DFT-r2SCAN run on ordered Mg0.5Zn0.5GeO3 in C2/c, monoclinic (remark: doubtful: it includes the strain energy of another functional's geometry) finished: enthalpy of formation = -2.1 eV per atom
DFT-PBEsol run on Zr2N in P42/mnm, tetragonal finished: enthalpy of formation = -1.4 eV per atom
SCAN run on ordered In0.5Ga0.5P0.5As0.5 in R3m, rhombohedral, neutral missing In atom, 28-atom cell, from the pure elements (remark: doubtful: it includes the strain energy of another functional's geometry) finished: formation enthalpy = 3.0 eV
DFT-PBEsol run on C14 ZrMn2 in P63/mmc, (10-10) surface, 8.4 Å film finished: DOS near E_F (about ±0.2 eV) = 1.247 states/eV per atom, electron spin polarization in an energy window around E_F = 10.17 %, largest on-site spin moment = 3.010 μB
DFT-PBE run on Bi, (11-20) film, about 12 Å thick finished: vacuum work function = 4.2 eV
WC run on Heusler SnFeRu2(110), 8.7 Å film finished: vacuum work function = 4.7 eV
HSE06@PBE run on MgGeN2 in R3m, (11-20) surface, 8.0 Å film finished: calculated E_g = 1.9 eV; vs measured: MgGeN2 (Pna21): band gap = 4.28 eV (film, optical transmittance)
DFT-PBE run on NiCdO2(11-20) in P3m1, trigonal, 9.8 Å film (remark: doubtful: it includes the strain energy of another functional's geometry) finished: surface energy γ = 0.5 J/m²
WC run on Ti3CoPd2Ge3 in Amm2 (remark: doubtful: it includes the strain energy of another functional's geometry) finished: enthalpy of formation = -0.7 eV per atom
DFT-r2SCAN run on Cd2MgSeTe2(11-20) in P3m1, trigonal, 6.7 Å film finished: surface energy γ = 0.3 J/m²
SevenNet-l3i5 (machine-learned potential) run on β-silicon nitride, substitutional Se impurity at the N site (site 2 of 2), 1 in 16 finished: ΔE_sub = 5.2 eV
vdW-DF2 run on WTeS in C2/m, monoclinic, freestanding sheet, 2 layers finished: electron effective mass = 0.36 m_e
DFT-PBEsol run on CoMnB4(110) in Pmm2, orthorhombic, 7.1 Å film (remark: doubtful) finished: surface energy γ = 2.7 J/m²
DFT-PBE run on In2AlGaP4 in Cm, (010) surface, 8.1 Å film finished: valence band maximum below the vacuum level = 5.4 eV
PET-OMAD-S (machine-learned potential) run on AlGa3O6 in Cm finished: atomic volume = 10 Å³ per atom
DFT-PBEsol run on Co3Ru4 in R-3m, rhombohedral finished: net magnetic moment μ = 0.3 μB per atom
DFT (LDA) run on Co in Fm-3m, (110) surface, 6.2 Å film finished: surface energy γ = 3.2 J/m²; vs measured: Co (Fm-3m): mean surface energy = 1.95 J/m² (solid at melting point)
DFT-PBE run on Ba2InBi in Amm2, (010) surface, 8.0 Å film finished: average distance from each atom to its closest neighbor = 3.353 Å, film thickness measured between the outermost atomic centers = 5.314 Å, shortest interatomic distance d_min = 3.073 Å
HSE06@PBE run on Si2GeN4 in P21/m, monoclinic finished: calculated E_g = 5.0 eV
DFT-PBE run on Al3Pt3PdGe in P1, triclinic finished: calculated E_g = 0.0 eV
DFT-PBEsol run on Cd3ZnTe2Se2 in Amm2 finished: atomic volume = 30 Å³ per atom
HSE06@PBE run on PbSi5C6(10-10) in P31m, trigonal, 4.8 Å film finished: calculated minimum direct band gap = 1.254 eV
DFT-PBEsol run on anti-Ruddlesden-Popper Sr4Sb2O finished: enthalpy of formation = -1.6 eV per atom
PET-MAD-S 1.6 (machine-learned potential) run on AgLiF4 in P21/c, monoclinic finished: atomic volume = 13 Å³ per atom
rev-vdW-DF2 run on iron phosphorus trisulfide in C2/m, monoclinic, freestanding sheet, 2 layers finished: vacuum work function = 5.4 eV; vs measured: FePS3 (monoclinic layered, C2/m): work function = 5.35 eV ((001) face, ARPES secondary electron cutoff)
WC run on RhAl3 in Pm-3m, (111) surface, 6.7 Å film finished: calculated E_g = 0.0 eV
DFT-PBE run on ordered NbAs0.5P0.5(010) in Imm2, orthorhombic, 5.1 Å film finished: average distance from each atom to its closest neighbor = 2.519 Å, film thickness measured between the outermost atomic centers = 3.417 Å, shortest interatomic distance d_min = 2.460 Å
DFT-PBEsol run on cubic barium metaplumbate in Pm-3m, cubic finished: atomic volume = 16 Å³ per atom; vs measured: BaPbO3 (C2/m): volume = 15.47 Å³/atom (diffraction)
HSE06@PBE run on HfSr2O4 in Pbam, orthorhombic, substitutional Ca impurity at the Sr site, 1 in 8 finished: calculated largest energy gap near the Fermi level = 5.150 eV, calculated HOMO-LUMO gap = 5.150 eV
r2SCAN+D3(BJ) run on ordered AlP0.25As0.5Sb0.25(11-20) in P3m1, trigonal, 10.2 Å film finished: electron affinity χ = 3.8 eV
PBE+D3(BJ) run on 1T-platinum diselenide in P-3m1, trigonal, freestanding sheet, 4 layers (remark: doubtful) finished: vacuum work function = 4.7 eV
DFT-PBE run on InAuSb2 in R3m, (11-20) surface, 9.0 Å film finished: DOS near E_F (about ±0.2 eV) = 0.579 states/eV per atom